Calculated properties

| Formula | Symmetry | Functional | Remark | Result | observed |
|---|---|---|---|---|---|
| NaCl-type ZrS | - | revPBE | - | volume per atom 18 A^3/atom | ZrS (P4/nmm): volume 19.88 Å³/atom (diffraction) |
| Al5 Nb1 | P6322 | PBEsol | doubtful | electronic DOS in a window of about ±0.4 eV centered on the Fermi energy 0.498 states/eV per atom | - |
| Ge1 Pt1 | P-3m1 | PBEsol | - | calculated E_gap 0.0 eV | Ge1 Pt1 (B31, Pnma): band gap 0 eV (a metal, no gap) |
| SiGe | Imm2 | GFN1-xTB (tight binding) | - | isotropic aggregate V_S 3.291 km/s; θ_D from elastic constants 383.5 K | - |